Simulation summary

Compound; Space group; Theory; Remark; Result; measured
Fe2GeAs; P-6m2; r2SCAN meta-GGA; -; net moment 0.00 μB/atom; -
Ge2SeS; P21/m; r²SCAN+rVV10; -; "shear modulus 22 GPa; Young's modulus 52 GPa"; -
Mg3V7Si5O20; C2/m; r²SCAN+U; -; net moment 0.00 μB/atom; -
FeCuSb; R3m; r2SCAN meta-GGA; -; "largest atomic moment 3.09 μB; magnetisation 0.00 T; size of the spin polarisation at Fermi level 0.00 %; lead of parallel spins over the best other order -119 meV per magnetic atom"; FeCuSb (P4/nmm): ordered moment = 1.5 μB (for Fe, neutron powder diffraction), saturation moment per atom = 0.5667 μB (polycrystal, 2 K, SQUID magnetometry)
KSiNH4F14; P1; GW (G0W0@r²SCAN); -; calculated band gap 10.83 eV; -
Mg3B2N4; I213; r2SCAN meta-GGA; -; energy of formation -1.01 eV/atom; -
MnSn3; P-1; r2SCAN meta-GGA; -; "shear modulus 17 GPa; Young's modulus 45 GPa"; -
Sr2CoGaAsO3; P4/nmm; r2SCAN meta-GGA; the magnetic order is undecided; net moment 0.00 μB/atom; -